First-principles data

We ran MACE-MPA-0 (machine-learned potential) on Pt5Zn3 (Cmmm, #65) (+1% uniaxial strain parallel to [001]) and found that its mean atomic volume is 15 Å³ per atom.
When ErNiAs (F-43m, #216) is calculated with N12, the magnetization M is 0.9 μ_B/atom.
We ran AM05 on Mo3Pd5 (Pmm2) and found that its DOS near EF (about ±0.2 eV) is 0.818 states/eV per atom.
We ran DFT (r2SCAN) on MnFe4Pt3Pd4 (Pmmm) (+4.5% shear strain between [100] and [010]) (remark: not the ground state) and found that its magnetization M is 1.6 μ_B/atom.
We ran MACE-MPA-0 (machine-learned potential) on AlB3As4 (R3m) (+1% uniaxial strain along [1-100]) and found that its elastic strain energy is 0.579 meV atom⁻¹ and its uniaxial normal stress (compression negative) is 1.179 GPa.
We ran HSE06+D3 on C8H6Br4 (P-1, #2) (at a pressure of 2 GPa) and found that its cell length a is 4.155 Å, its unit-cell parameter b is 7.145 Å, its c lattice constant is 8.442 Å, its density ρ is 2.934 g/cm^3, its average distance from each atom to its closest neighbor is 1.336 Å and its minimum first-shell coordination distance d_min of C is 1.081 Å. Experiment gives C8H6Br4 (P-1) a = 4.354, b = 7.367, c = 8.714 Å (single crystal, 100 K, single-crystal X-ray diffraction, on the paper's own axes).
When MnB2GeO6 (R-3, #148) (antiferromagnetic order between adjacent (10-11) planes) is calculated with DFT (r2SCAN), the mean atomic volume is 9 Å³ per atom.
We ran DFT (r2SCAN) on Pb9SnBi2 (P4/mmm, #123) (remark: doubtful: it includes the strain energy of another functional's geometry) and found that its ΔHf is 0.0 eV per atom.
When Ti4CoHg (P4/mmm, #123) is calculated with DFT-PBEsol, the magnetization M is 0.0 μ_B/atom.
When Cr5Ge3C (P63/mcm, #193) (-3.6% uniaxial strain parallel to [0001]) is calculated with DFT-PBEsol, the DOS near EF (about ±0.4 eV) is 1.056 states/eV per atom, the near-EF spin polarization is -1.41 %, the largest local spin magnetic moment μ_spin is 0.189 μB, the elastic strain energy is 12.02 meV atom⁻¹ and the uniaxial normal stress (compression negative) is -7.804 GPa.
When ReIr3 (P63/mmc, #194) is calculated with DFT (r2SCAN), the mean atomic volume is 14 Å³ per atom.
When Nb7Sn (I4/mmm, #139) (biaxially strained by -1.2% in the (110) plane) is calculated with DFT (r2SCAN), the mean atomic volume is 18 Å³ per atom.
When RbTlZn2Bi2 (P-3m1, #164) is calculated with PET-OMat-S (machine-learned potential), the ΔHf is -0.1 eV per atom.
We ran DFT (r2SCAN) on Sc3CoPt2 (P4/mmm, #123) (at a pressure of 8 GPa) and found that its DOS near EF (about ±0.2 eV) is 0.379 states/eV per atom and its near-EF spin polarization is 28.19 %.
We ran SCAN+rVV10 on MnPdN2 (I-42d, #122) (in the MnNiN2 lattice) and found that its DOS near EF (about ±0.2 eV) is 0.562 states/eV per atom.
We ran DFT-PBEsol on PtZn7 (Fm-3m, #225) ((110) biaxial strain, ε∥ = +1.5%, ε⊥ = 0) (remark: doubtful) and found that its elastic strain energy is 4.375 meV atom⁻¹.
We ran r2SCAN+D3(BJ) on OF2 (Pnma, #62) (at a pressure of 6 GPa) (remark: doubtful) and found that its electron effective mass m* is 1.54 mₑ.
When Si (Pm-3m, #221) (initialized in Pm-3m symmetry) is calculated with DFT (LDA), the computed bandgap is 0.0 eV. Experimentally, Si (phase not stated) has a band gap of 1.12 eV (298 K, indirect, bulk).
We ran PET-OMat-S (machine-learned potential) on Co3Pt4Cu5 (P3m1, #156) (+1.5% uniaxial strain parallel to [11-20]) and found that its elastic strain energy is 1.964 meV atom⁻¹ and its uniaxial normal stress (compression negative) is 3.090 GPa.
We ran DFT (r2SCAN) on La4CoBi2 (I4/mmm, #139) and found that its computed bandgap is 0.0 eV.
We ran SevenNet-l3i5 (machine-learned potential) on BaYMn4P4 (P4/mmm) and found that its K0 is 96 GPa.
We ran DFT-PBEsol on GeSi2O6 (C222, #21) (biaxially strained by +0.8% in the (001) plane) and found that its electron effective mass m* is 0.54 mₑ.
We ran DFT (r2SCAN) on SnPtS4 (P-4m2, #115) (+1% uniaxial strain parallel to [001]) and found that its mean atomic volume is 22 Å³ per atom.
We ran GFN1-xTB (tight binding) on In4GaN5 (I4/m) (-0.8% uniaxial strain along [100]) and found that its elastic strain energy is 0.560 meV atom⁻¹ and its uniaxial normal stress (compression negative) is -1.704 GPa.